Simulation summary

Within OFR2, Ba3W2O9 (R-3c) is found to have a computed widest gap near the Fermi level of 3.554 eV and a computed gap between filled and empty levels of 3.554 eV.

Measurements on undoped Ca2SnO4 (Pbam) find a band gap of 5.05 eV. As substituting for O (4-fold site) in Ca2SnO4 (Pbam) (1 in 16) was studied in HSE06+SOC, where its computed widest gap near the Fermi level equals 1.224 eV, its computed gap between filled and empty levels equals 1.224 eV, its net spin moment of the cell equals 0.988 μB, its largest spin moment on one atom equals 0.385 μB and its largest orbital moment on one atom, in size equals 0.026 μB.

Within HSE, Sb_P (site 3 of 3) in ordered Ga0.6Al0.4P (C2) (site fraction 1/15) is found to have a computed widest gap near the Fermi level of 2.156 eV and a computed gap between filled and empty levels of 2.156 eV.

V_Zr⁰ in ordered Hf0.5Zr0.5O2 (I4_1/amd) (24-site supercell) was studied in HSE, where its computed widest gap near the Fermi level equals 3.296 eV, its net spin moment of the cell equals 4 μB and its largest spin moment on one atom equals 0.503 μB.

Experiment gives undoped SbSI (paraelectric orthorhombic Pnma) a band gap of 1.89 eV (single crystal, 300 K, optical absorption spectroscopy). Br_I in antimony sulfide iodide (SbSI) (C2/m) (site fraction 1/12) was studied in DD-PBE0, where its computed widest gap near the Fermi level equals 1.955 eV and its computed gap between filled and empty levels equals 1.955 eV.

W_Al in calcium titanate-type magnesium aluminum oxide (site fraction 1/12) was studied in r²SCAN, where its computed widest gap near the Fermi level equals 2.691 eV and its computed gap between filled and empty levels equals 1.647 eV.

Sb_Sn in Al2SnO5 (Cmcm) (site fraction 1/6) was studied in HSE, where its computed widest gap near the Fermi level equals 3.307 eV, its computed gap between filled and empty levels equals 0.933 eV, its net spin moment of the cell equals 1 μB and its largest spin moment on one atom equals 0.190 μB.

Within HSE, In3Ga3P4As2 (Pmm2) is found to have a computed widest gap near the Fermi level of 1.295 eV and a computed gap between filled and empty levels of 1.295 eV.

Bi substituting for As in CdSiPAs (I212121) (6.25% Bi) was studied in LDA, where its computed widest gap near the Fermi level equals 0.897 eV and its computed gap between filled and empty levels equals 0.897 eV.

Ge_B (site 3 of 5) in GaB5P6 (P1) (site fraction 1/10) was studied in HSE, where its computed widest gap near the Fermi level equals 0.305 eV and its computed gap between filled and empty levels equals 0.000 eV.

As_S (site 2 of 2) in ScIn3S6 (R3) (site fraction 1/18) was studied in HSE, where its computed widest gap near the Fermi level equals 0.957 eV, its computed gap between filled and empty levels equals 0.957 eV, its net spin moment of the cell equals 1 μB and its largest spin moment on one atom equals 0.341 μB.

In the lab, undoped InSe (P63/mmc) shows a band gap of 1.27 eV (300 K, optical absorption). Within LDA, Ir substituting for Se in beta-InSe (P63/mmc) (1 in 16) is found to have a computed widest gap near the Fermi level of 0.346 eV and a computed gap between filled and empty levels of 0.000 eV.

Within PBEsol0, Sn_V in MgCo2V2O8 (C2/m) (site fraction 1/4) (remark: doubtful) is found to have a computed widest gap near the Fermi level of 2.106 eV.

Within HSE, N substituting for O (2-fold site) in SrBi2TiO6 (R3) (8.33% N) is found to have a computed widest gap near the Fermi level of 2.840 eV and a computed gap between filled and empty levels of 0.000 eV.

When Ga2Se3 (Cc) is measured, the band gap is 1.98 eV (β, 300 K, electrical). Within LDA, β-digallium triselenide (Cc) is found to have a computed widest gap near the Fermi level of 0.994 eV and a computed gap between filled and empty levels of 0.994 eV.

Within N12, SrH4O2I2 (C2/m) is found to have a computed widest gap near the Fermi level of 4.351 eV and a computed gap between filled and empty levels of 4.351 eV.

W substituting for Ta in Na2LiTaS4 (P-42m) (1 in 4) was studied in DSH (remark: doubtful), where its computed widest gap near the Fermi level equals 3.393 eV.

Within PBEsol0, Al_Ga⁰ (site 5 of 5) in Ga5AlAs3Sb3 (Pm) (24-site supercell) is found to have a computed widest gap near the Fermi level of 0.960 eV and a computed gap between filled and empty levels of 0.960 eV.

Within LDA, Se_S (2-fold site) in KAsS3 (P1) (site fraction 1/18) is found to have a computed widest gap near the Fermi level of 1.833 eV and a computed gap between filled and empty levels of 1.833 eV.

V_B⁰ (site 1 of 5) in Al3B5N5P3 (Cm) (32-site supercell) was studied in DD-PBE0 (remark: doubtful: the cell, or its vacuum, may be too small for this result), where its computed widest gap near the Fermi level equals 1.663 eV, its net spin moment of the cell equals 0.500 μB and its largest spin moment on one atom equals 0.084 μB.

When undoped SiSe2 (phase not stated) is measured, the band gap is 2.4 eV. Within vdW-DF3-opt2, Bi_Si (site 1 of 2) in silicon diselenide (SiSe2) (P2_1/c) (site fraction 1/8) is found to have a computed widest gap near the Fermi level of 1.031 eV and a computed gap between filled and empty levels of 0.000 eV.

Ga6As5Sb (Pm) was studied in HSE, where its computed widest gap near the Fermi level equals 0.744 eV and its computed gap between filled and empty levels equals 0.744 eV.

Within r²SCAN, Li_i⁰ in Ge5Si (R32) (48-site supercell) is found to have a computed widest gap near the Fermi level of 0.318 eV and a computed gap between filled and empty levels of 0.000 eV.

Within GGA-PBEsol, Au_Zn in CsYZnTe3 (Cmcm) (site fraction 1/6) is found to have a computed widest gap near the Fermi level of 1.171 eV and a computed gap between filled and empty levels of 0.000 eV.

Within r2SCAN+D3(BJ)-ATM, V_Al⁰ in BiAlF6 (R-3) (32-site supercell) is found to have a computed widest gap near the Fermi level of 4.568 eV and a computed gap between filled and empty levels of 0.634 eV.

cobalt(III) phosphate (CoPO4) (Pnma) was studied in GGA-PBEsol (remark: not the ground state; doubtful: the moment doesn't fit the electron count, so bands are partly filled on this k-mesh), where its computed widest gap near the Fermi level equals 0.485 eV and its computed gap between filled and empty levels equals 0.000 eV.

V_O⁰ (6-fold site) in Na4NpO5 (I4/m) (30-site supercell) was studied in HSE (remark: doubtful), where its computed widest gap near the Fermi level equals 2.286 eV.

Within HSE, Ga_Zn in Zn2AlNO2 (Cmc2_1) (site fraction 1/12) is found to have a computed widest gap near the Fermi level of 2.976 eV and a computed gap between filled and empty levels of 0.000 eV.

Si_O in Ca4IrO6 (R-3c) (site fraction 1/24) was studied in r2SCAN+rVV10, where its computed widest gap near the Fermi level equals 1.230 eV and its computed gap between filled and empty levels equals 0.000 eV.

Pb substituting for Si in BaCuSi2P3 (P21/m) (1 in 8) was studied in HSE, where its computed widest gap near the Fermi level equals 1.081 eV and its computed gap between filled and empty levels equals 1.081 eV.

Within HSE, Cl substituting for S (next to 4 Bi) in SrBi2S4 (Cmcm) (1 in 16) (remark: doubtful: the cell's symmetry or starting geometry may have kept it from a lower structure) is found to have a computed widest gap near the Fermi level of 1.233 eV and a computed gap between filled and empty levels of 0.000 eV.

Mo_Re in nickel perrhenate (NiRe2O8) (P-3m1) (site fraction 1/6) was studied in DD-RSH-CAM, where its computed widest gap near the Fermi level equals 3.515 eV, its computed gap between filled and empty levels equals 2.921 eV, its net spin moment of the cell equals 7 μB and its largest spin moment on one atom equals 1.858 μB.